Calculations on the (230) face of Na₂SnBi (space group Pbcm, no. 57) with r2SCAN+rVV10 yield a surface energy of 0.46 J/m².

Calculations on Ni₂₅Si₉C (space group P3, no. 143) (NM calculation) with r2SCAN meta-GGA yield a density of 7.81 g/cm³, a cohesive energy of 5.12 eV/atom and a states at Fermi level of 0.585 per eV per atom.

Calculations on Ba₂Mg(BO₃)₂ (space group R-3m, no. 166) with an estimate of Ce³⁺'s light (r2SCAN+U ΔSCF and a learned potential's force constants, scaled to measurement) yield an estimated energy of Ce³⁺'s 5d-4f emission of 3.67 eV.

Calculations on Y₂C electride (compare: elements) with DFT-LDA yield a volume in LDA of 21.65 Å³ per atom, a formation energy in LDA of -0.329 eV per atom and a largest moment on an atom in LDA of 0.00 μB. When it is measured, the volume is 22.71 Å³/atom (diffraction).

With r2SCAN meta-GGA, we obtain for BaMg₂Ge₂ (space group I4/mmm, no. 139) a shear modulus of 40 GPa and a Young's modulus of 94 GPa.

Calculations on Sr2(O2)F2 (space group C2/m) with HSE06 hybrid DFT yield a calculated band gap of 5.18 eV.

Calculations on a neutral Te vacancy in GeSb2Te4 (space group R3m) (Te-rich) with r2SCAN+rVV10 yield a formation energy of 1.56 eV.

With the study of doping limits (r2SCAN+rVV10, against HSE06's band edges), we obtain for C₆O₂N₄F₆ (space group P2₁/c, no. 14) a n-type doping limit below the conduction-band bottom of 1.85 eV and a p-type doping limit above the valence-band top of 1.19 eV.

With r2SCAN meta-GGA, we obtain for olivine-type MgAl₂S₄ a density of 2.56 g/cm³, an energy above competing phases of -31 meV/atom and a cohesive energy of 4.35 eV/atom.

With r2SCAN meta-GGA, we obtain for the (001) face of NbPd₆Zn (space group P4/mmm, no. 123) an adsorption energy of whole H2S in r2SCAN of -0.65 eV.

With r2SCAN+rVV10, we obtain for the (001) face of InSb₂Se (space group P4/mmm, no. 123) a surface energy of 0.51 J/m².

Calculations on ThFe2Ge2 (space group I4/mmm) (double counting: fixed, kelvin: 600) with r2SCAN+DMFT at 600 K with a fixed double counting yield a magnetic ions' share of the states at the poorer edge of the gap by DMFT, taken as 0 if there is no gap or a wide band sets it of 0.00 %.